Simulation summary

Q: What does PBE give for a neutral Zr interstitial in HfZr3O8 (I-42m) (24-atom cell, from the pure elements) (remark: doubtful)?
A: The formation energy is 3.1 eV.

Q: What does PBE give for the neutral N vacancy (VN) (site 6 of 6) in Al5GaN6 (#8) (36-site supercell)?
A: The mean outward shift of the defect site's first shell of neighbours is -0.031 Å and the largest shift of a host atom is 0.077 Å.

Q: What does SevenNet-0 (machine-learned potential) give for 2H AlCu3 martensite?
A: The volume is 12 Å³/atom.

Q: What does PBEsol give for chalcopyrite-type P2SiZn(110) surface (thickness t = 7.6 Å)?
A: The ionization energy is 5.5 eV.

Q: What does LDA (VWN) give for Pt substituting for Pd in Pd (Fm-3m) (1 in 27) (remark: doubtful)?
A: The density of states within about 0.4 eV of the Fermi level is 1.567 states/eV per atom.

Task: estimate the PBEsol result for Al4As3P (#215).
Answer: mean electron effective mass 0.30 m_e

Task: estimate the rev-vdW-DF2 result for a 2D slab of S2Sb2SnTe2 (#160) (number of layers: 2) (remark: doubtful).
Answer: ionization energy 5.3 eV

In experiments on bulk AlFe (Pm-3m), the band gap is 0 eV (metallic, no gap).
Q: What does PBEsol give for B2 AlFe(110) surface (thickness t = 8.2 Å)?
A: The calculated band gap is 0.0 eV.